Calculations on YbGeAsCl in R3m with r2SCAN+rVV10 (remark: 4f levels left out) yield a calculated energy gap of 1.32 eV.
With PBEsol0, we obtain for MgSiN2 in R3m a calculated energy gap of 3.42 eV. Experimentally, MgSiN2 (wurtzite-type superstructure, orthorhombic, Pna21) has a band gap of 5.6 eV (powder, X-ray absorption and emission spectroscopy).
With optB88-vdW, we obtain for Pb5Mg3S7Se in R3m a calculated energy gap of 0.18 eV.
Calculations on Ti3Bi4O12 in C2/m (at 12 GPa) with HSEsol yield a calculated energy gap of 3.45 eV. Measurements on Ti3Bi4O12 (phase not stated) at ambient pressure find a band gap of 3.1 eV.
Calculations on TiZrSr2O6 in Fm-3m (+3% uniaxial strain along [111]) with PBE yield a calculated energy gap of 2.40 eV.
With r2SCAN+D4, we obtain for GaCuO2 in P3m1 (at 2 GPa) a calculated energy gap of 0.00 eV. When GaCuO2 (phase not stated) at ambient pressure is measured, the optical gap is 3.6 eV (direct absorption edge, at F and L points).
With LDA, we obtain for MoTaSe2Te2 in P3m1 (+2.4% biaxial strain in the (0001) plane, other dimensions held) a calculated energy gap of 0.00 eV.
Calculations on AgCdPO4 in Cmcm with HSE06@PBE yield a calculated energy gap of 2.73 eV.